wurtzite-stannite Cu2MgSiSe4: theory against experiment

Density. In the lab it is 4.676 g/cm³ (orthorhombic, single crystal, calculated from X-ray cell). Calculations give 4.76 g/cm³ with HSEsol, 4.752 g/cm³ with GGA-PBEsol, 4.84 g/cm³ with HSE06+D3, 4.68 g/cm³ with r²SCAN, 4.74 g/cm³ with r2SCAN+rVV10, 4.61 g/cm³ with HSE, 4.55 g/cm³ with GGA-PBE and 4.68 g/cm³ with r2SCANh.

Volume. In the lab it is 21.98 Å³/atom (293 K, diffraction). Calculations give 22.3 Å³/atom with HSE, 21.96 Å³/atom with r2SCANh, 21.27 Å³/atom with LDA, 21.69 Å³/atom with r2SCAN+rVV10, 21.97 Å³/atom with r²SCAN, 22.59 Å³/atom with MACE-MPA-0 (machine-learned potential), 21.59 Å³/atom with HSEsol, 22.01 Å³/atom with PET-MAD-S 1.6 (machine-learned potential), 21.76 Å³/atom with vdW-DF3-opt1, 22.59 Å³/atom with GGA-PBE, 21.64 Å³/atom with GGA-PBEsol, 21.67 Å³/atom with r2SCAN+D3(BJ)-ATM, 21.24 Å³/atom with HSE06+D3 and 21.69 Å³/atom with r2SCAN+rVV10+SOC.